Calculated properties

At the AK13 level, a neutral Al vacancy (site 1 of 3) in Al6PAs5 in P-4m2 (48-atom cell) (remark: doubtful: the cells may differ in a second way, such as a distortion that only some of them made, so their differences needn't come from the stated change) shows a computed widest band gap in the vicinity of the Fermi level of 2.329 eV.
At the r²SCAN level, ZrW2O8 in Pmn2_1 shows a computed widest band gap in the vicinity of the Fermi level of 3.924 eV and a computed HOMO-LUMO energy gap ΔEHL of 3.924 eV. In the lab, ZrW2O8 (P213) shows a band gap of 4.0 eV.
According to rVV10, a neutral O interstitial in Mo4S3Se2Te3 in Pm (24-atom cell) has a computed widest band gap in the vicinity of the Fermi level of 0.595 eV and a computed HOMO-LUMO energy gap ΔEHL of 0.595 eV.
According to HSE06+D3(BJ), Se incorporated on the I sublattice (next to 1 Li and 2 Sc) in LiScI4 in C2/m (1 in 24) has a computed widest band gap in the vicinity of the Fermi level of 2.390 eV.